Calculated properties

* Pb2Cd3S3Se2 in R3m: HSE06 mean atomic volume 30.6 Å³/atom
* C4H5NO4Se in P-1, +1.6% [010] uniaxial strain: rVV10 mean atomic volume 10.5 Å³/atom
* In2Ga3As3Sb2 in R3m, +1.5% [0001] uniaxial strain: PET-OMat-S+D3(BJ) (machine-learned potential) mean atomic volume 27.8 Å³/atom
* L1₂-ordered Pt3Ag, -0.5% [110] uniaxial strain: PET-OMAD-S (machine-learned potential) mean atomic volume 15.2 Å³/atom [expt.: unstrained Pt3Ag (Pm-3m): volume 14.83 Å³/atom (diffraction)]
* α-NbPd3, at 2 GPa: PBEsol mean atomic volume 14.9 Å³/atom [expt.: NbPd3 (I4/mmm) at ambient pressure: volume 15.01 Å³/atom (diffraction)]
* Li2MgBeN2 in R3m: r2SCAN mean atomic volume 8.6 Å³/atom
* Rh2Pt5 in C2/m: PBEsol mean atomic volume 14.6 Å³/atom
* PtB in I41/amd: HSE06 mean atomic volume 10.8 Å³/atom [expt.: PtB (P63/mmc): volume 9.91 Å³/atom (diffraction)]
* SrHSeBr in P6_3mc: N12 mean atomic volume 27.8 Å³/atom
* CaIrO3 in P6322, at 4 GPa: mBEEF mean atomic volume 13.3 Å³/atom [expt.: CaIrO3 (Cmcm) at ambient pressure: volume 11.31 Å³/atom (293 K, diffraction)]
* Ag12Ga3Sn in P4/mmm: r2SCAN+D3(BJ) mean atomic volume 17.0 Å³/atom
* pyrite-type lead dioxide, +1% [111] uniaxial strain: LDA mean atomic volume 12.7 Å³/atom [expt.: unstrained PbO2 (P42/mnm): volume 13.88 Å³/atom (diffraction)]
* Sc5SiSeS3 in Cm, (010)-plane biaxial strain: -2.4%: r2SCAN mean atomic volume 18.1 Å³/atom
* Li4Ba2SrCaP4 in C2/m, -0.75% [100] uniaxial strain: HSE06 mean atomic volume 22.7 Å³/atom
* C6H6BIO2 in P-1, at 0.5 GPa: HSE06+D3 mean atomic volume 11.5 Å³/atom [expt.: C6H6BIO2 (P-1) at ambient pressure: volume 12.37 Å³/atom (193 K, diffraction)]
* Cd2SnSe3S in Cm, +1.2% [001] uniaxial strain: PBEsol mean atomic volume 28.1 Å³/atom